DFT results

compound, space group, system, theory, remark, top zone-centre optical mode [1/cm], expt.
9R-BaRuO3, R-3m, "+1.6% uniaxial strain along [0001], other dimensions held", r2SCAN, without LO-TO splitting, 643, "unstrained BaRuO3 (9-layer polytype, R-3m): highest zone-centre phonon = 625 cm⁻¹ (single crystal, 300 K, Raman scattering)"
SrZnInSi2, Imm2, -, PET-OMAD-S (machine-learned potential), without LO-TO splitting, 329, -
AlSiTe3, C2/m, -, rVV10, without LO-TO splitting, 468, -
TaP, "I4_1md, #109", -, PET-MAD-S 1.6 (machine-learned potential), without LO-TO splitting, 392, "highest zone-centre phonon = 410.9 cm⁻¹ (non-centrosymmetric body-centred tetragonal (NbAs type), single crystal, 300 K, polarized micro-Raman)"
Cs2K2OAt2, "I4/mmm, #139", -, PBE0, without LO-TO splitting, 267, -
BaAuSn, "P-6m2, #187", -, HSE06, without LO-TO splitting, 127, -
YVOSe2, "C2/m, #12", P = 2.5 GPa, r2SCAN, without LO-TO splitting, 509, -
Hf2TiNi, "P4mm, #99", -, PBEsol, without LO-TO splitting, 242, -
NaCa2SbO, "P4/mmm, #123", -, PBEsol, without LO-TO splitting, 364, -
PbCd3S4, "Cm, #8", -, r2SCAN, without LO-TO splitting, 307, -
SrCu2Sn2, "C2/m, #12", uniaxial [001] strain of +1%, HSE06, without LO-TO splitting, 194, -
PtAg3, "Pm-3m, #221", "[001] axis strained by +2%, remaining dimensions unchanged", WC, without LO-TO splitting, 189, -
Ta3Pd2, "I4/mmm, #139", "+2% biaxial strain parallel to (001), zero out-of-plane strain", HSE06, without LO-TO splitting, 179, -
Mn2PdGe, "P4/mmm, #123", -, PET-OMat-S (machine-learned potential), without LO-TO splitting, 242, -
Ru2CoAl4, "R-3m, #166", -, HSE06, without LO-TO splitting, 355, -
Ga4Al2P3As3, "P-4m2, #115", "[100] axis strained by +4.5%, remaining dimensions unchanged", r2SCAN, without LO-TO splitting, 421, -
ZnScSe2, "R-3m, #166", -, HISS, without LO-TO splitting, 292, -
1T-PtSe2, "P-3m1, #164", -, vdW-DF2, without LO-TO splitting, 197, -
LuY2N3, "Imm2, #44", -, r2SCAN, without LO-TO splitting, 558, -
LaIrZn, "P-6m2, #187", "[1-100] axis strained by +2.4%, remaining dimensions unchanged", HSE06, without LO-TO splitting, 203, -
V2TaC2, C2/c, -, PBEsol, without LO-TO splitting, 735, -
NiCuSb2, "P-3m1, #164", -, HSE06, without LO-TO splitting, 223, -
Hf3Si2, P4/mbm, -0.5% biaxial strain in the (001) plane, PBEsol, without LO-TO splitting, 427, -
MgS2, "Pa-3, #205", -, r2SCAN, without LO-TO splitting, 501, -
KCd2AlS4, "I-42m, #121", -, PET-OMat-S+D3(BJ) (machine-learned potential), without LO-TO splitting, 461, -
LuAl, "Pm-3m, #221", -, HSE06, without LO-TO splitting, 233, -
InNbCu4, F-43m, -, PBEsol, without LO-TO splitting, 329, -
MoNiAl2, "Fm-3m, #225", "+3% biaxial strain parallel to (001), zero out-of-plane strain", MACE-MPA-0 (machine-learned potential), without LO-TO splitting, 282, -
YGaN2, P2/m, -, PET-MAD-S 1.6 (machine-learned potential), without LO-TO splitting, 728, -
HfNi, "P4/nmm, #129", -, PBEsol, without LO-TO splitting, 184, -
ordered NaCuS0.5Se0.5, "Amm2, #38", -, MACE-MPA-0+D3(BJ) (machine-learned potential), without LO-TO splitting, 422, -
In2BAs2Sb, "Imm2, #44", -, r2SCAN, without LO-TO splitting, 581, -